Crystal; Space group; System; Method; Remark; Result; measured
tetradymite (Bi2Te2S); R-3m; uniaxial strain ∥ [11-20]: -3%; r2SCAN+rVV10; -; calculated band gap 0.64 eV; unstrained Bi2Te2S (R-3m): band gap = 0.22 eV (polycrystal, from the Seebeck coefficient against temperature)
Be3ZnSe4; P-43m; at 5 GPa; vdW-DF3-opt1; -; volume per atom 17.3 Å3/atom; -
ordered BeS0.5Te0.5; I-42d; +1.2% biaxial strain parallel to (001); r2SCAN; -; total (electronic + ionic) dielectric constant 8.1; -
ZnS (zinc sulfide); P3m1; -2% biaxial strain parallel to (11-20); HSEsol; -; calculated band gap 3.28 eV; unstrained ZnS (phase not stated): band gap = 3.6 eV (bulk)
Sc5Au; C2/m; -; PBEsol; -; E_form -0.25 eV per atom; -
ordered AgNa0.5Li0.5ZnSe2; C222; -; r2SCAN; -; calculated lowest direct bandgap 1.708 eV; -
MgCeSn; I4/mmm; -; SevenNet-l3i5 (machine-learned potential); without LO-TO splitting; highest Γ-point phonon frequency 193 cm⁻¹; -
Mo7Ir; I4/mmm; -; PBEsol; -; volume per atom 15.2 Å3/atom; -